Formula	Space group	Case	expt.	Method	Remark	Result
tetragonal Zr₄NiGa	P4/mcc	(101) surface plane, 8.2 Å film	-	LDA	doubtful: it includes the strain energy of another functional's geometry	surface energy γ 1.92 J/m^2
Pt3Al	P4/mbm	Ag substituting for Al, 1 in 8	-	PBEsol	-	density of states N(E) averaged over approximately E_F ± 0.4 eV 0.635 states/eV per atom
InRhO₃ perovskite	-	(001) surface plane, 7.9 Å film	-	r2SCAN	-	surface energy γ 1.73 J/m^2
Ir4Al	I4/m	(100) surface, 9.0 Å film	-	r²SCAN+SOC	-	density of states N(E) averaged over approximately E_F ± 0.2 eV 0.836 states/eV per atom
tetragonal Ir₂Pt	I4/mmm	(100) surface plane, 8.2 Å film	-	optB88-vdW	-	work function φ 5.45 eV
hexagonal HfNbCS	P-6m2	-	-	PBEsol	-	enthalpy of formation -1.20 eV per atom
rhombohedral Pt₂PdSi₄	R-3m	-	-	r2SCAN	-	density of states N(E) averaged over approximately E_F ± 0.2 eV 0.303 states/eV per atom
monoclinic Ga₂TeS₄	C2/m	-	-	r²SCAN+D3(BJ)	doubtful	reciprocal of the direction-averaged inverse hole effective mass 0.641 m₀
tetragonal SrSeO₄	I4₁/a	(001) surface plane, 12.1 Å film	-	rSCAN	doubtful: it includes the strain energy of another functional's geometry	surface energy γ 0.48 J/m^2
InGa3Se4	Pmm2	P substituting for Se (site 2 of 4), 1 in 16	-	HSE12	-	theoretical widest band gap in the vicinity of the Fermi level 1.130 eV; theoretical energy gap between occupied and unoccupied states 0.051 eV; largest atomic spin magnetic moment 0.235 Bohr magnetons
PdAgTl2Cl6	Fm-3m	neutral Tl vacancy, 40-atom cell	-	HSE06	doubtful: the run may have ended in a false, metastable or unconverged electronic or spin state	density of states N(E) averaged over approximately E_F ± 0.4 eV 0.217 states/eV per atom
monoclinic La₅YAs₆	C2/m	-	-	PBEsol	-	density of states N(E) averaged over approximately E_F ± 0.4 eV 0.177 states/eV per atom
beta-Li3TaO4	C2/c	-	smallest direct gap 4.85 eV (diffuse reflectance)	LDA	-	theoretical widest band gap in the vicinity of the Fermi level 4.572 eV; theoretical energy gap between occupied and unoccupied states 4.572 eV
Hf2Te3	P21/m	(100) surface, 13.9 Å film	-	SG4	doubtful: it includes the strain energy of another functional's geometry	surface energy γ 0.68 J/m^2
orthorhombic WSnS₃Se	Imm2	(110) surface plane, 10.2 Å film	-	MACE-MPA-0 (machine-learned potential)	-	surface energy γ 0.25 J/m^2
Sb₃AsS₆	-	neutral arsenic antisite on the antimony site (3-fold site) in a sheet, 40-atom cell	-	HSE06	doubtful	E_vac − E_CBM 4.30 eV
Pd3Sn	I4/mmm	(100) surface, 8.1 Å film	-	SevenNet-l3i5 (machine-learned potential)	-	surface energy γ 1.17 J/m^2
orthorhombic Pt₆NiZn₂	Fmmm	neutral platinum vacancy (next to 1 Ni, 8 Pt and 3 Zn), 27-atom cell, from the pure elements	-	HSE06	doubtful: it includes the strain energy of another functional's geometry	formation enthalpy 1.52 eV
Ni3AuZn2	P4/mmm	(110) surface, 4.0 Å film	-	PET-OMat-S (machine-learned potential)	-	surface energy γ 1.27 J/m^2
orthorhombic NbTe₃	Cmcm	sheet, 1 layer	-	LDA	-	work function φ 5.08 eV
γ-K₂CO₃	-	neutral carbon vacancy, 24-atom cell, from the pure elements	-	MACE-MPA-0 (machine-learned potential)	doubtful: it relaxed to a cell whose proportions differ from the given one's by over 8%	formation enthalpy 6.80 eV
tetragonal Sr₂PtZn₃Ga₄	P-4m2	neutral gallium vacancy (site 3 of 3), 30-atom cell	-	r2SCAN	-	density of states N(E) averaged over approximately E_F ± 0.4 eV 0.406 states/eV per atom
TiTaSn	I4/mmm	(001) surface, 21.9 Å film	-	r²SCAN+SOC	-	density of states N(E) averaged over approximately E_F ± 0.2 eV 0.536 states/eV per atom
monoclinic WMoO₄	C2/m	indium substituting for molybdenum, 1 in 6	-	HSE06	doubtful: the cell isn't fully relaxed	density of states N(E) averaged over approximately E_F ± 0.4 eV 0.159 states/eV per atom
monoclinic Zr₂PdGe₂	C2/m	neutral germanium vacancy (next to 1 Ge, 3 Pd and 5 Zr), 30-atom cell	-	SG4	-	density of states N(E) averaged over approximately E_F ± 0.4 eV 0.534 states/eV per atom
orthorhombic UMnO₄	Imma	-	-	M05-2X	doubtful	theoretical widest band gap in the vicinity of the Fermi level 4.983 eV
tetragonal Ir₄InSe₈	I-4m2	neutral native indium interstitial, 26-atom cell, from the pure elements	-	r²SCAN-L	doubtful: it includes the strain energy of another functional's geometry	formation enthalpy -0.28 eV
Co2ZrSi2	I4/mmm	Bi substituting for Zr, 1 in 5	-	r2SCAN	-	substitution energy 5.07 eV
HfTiN	C2/m	(001) surface, 9.7 Å film	-	r2SCAN	-	mean nearest-neighbour (NN) spacing 2.119 Å; slab thickness d between the centres of the outermost atoms 7.478 Å; shortest nearest-neighbor distance 2.050 Å
MgZnO2	P-421m	-	Mg0.5Zn0.5O (alloy): band gap 4.5 eV (film)	B3LYP	-	theoretical widest band gap in the vicinity of the Fermi level 3.999 eV; theoretical energy gap between occupied and unoccupied states 3.999 eV
orthorhombic KSr₂RuO₅	Immm	(010) surface plane, 12.2 Å film	-	SevenNet-l3i5 (machine-learned potential)	not the ground state	surface energy γ 0.84 J/m^2
tetragonal MgLaZnIn₂	I-4m2	neutral zinc vacancy, 25-atom cell, from the pure elements	-	PBEsol	-	formation enthalpy 1.34 eV